Simulation summary

Within r2SCAN+D3(BJ), tetragonal BeZnSe2 (I-42d) (remark: without LO-TO splitting) is found to have a top zone-centre optical mode of 525 cm^-1.

Within r²SCAN, K2LuInO4 (P2/m) (remark: without LO-TO splitting) is found to have a top zone-centre optical mode of 520 cm^-1.

Within HSE06+D3(BJ), La4TeSe3At4 (Cm) (remark: without LO-TO splitting) is found to have a top zone-centre optical mode of 186 cm^-1.

Within EAM (force field), orthorhombic CuCo2Ti2 (Immm) (remark: without LO-TO splitting) is found to have a top zone-centre optical mode of 348 cm^-1.

tetragonal AlGa2In3P6 (P-4m2) was studied in PET-OMat-S (machine-learned potential) (remark: without LO-TO splitting), where its top zone-centre optical mode equals 421 cm^-1.

Within GGA-PBEsol, trigonal GaInNAs (P3m1) (remark: without LO-TO splitting) is found to have a top zone-centre optical mode of 609 cm^-1.

Within GGA-PBEsol, tetragonal VGaO4 (I41/amd) (at 6 GPa) (remark: without LO-TO splitting) is found to have a top zone-centre optical mode of 970 cm^-1.

alpha-CO (at 0.5 GPa) was studied in rVV10 (remark: without LO-TO splitting), where its top zone-centre optical mode equals 2108 cm^-1. Experimentally, CO (P213) at ambient pressure has a highest zone-centre phonon of 2139 cm⁻¹ (Raman scattering).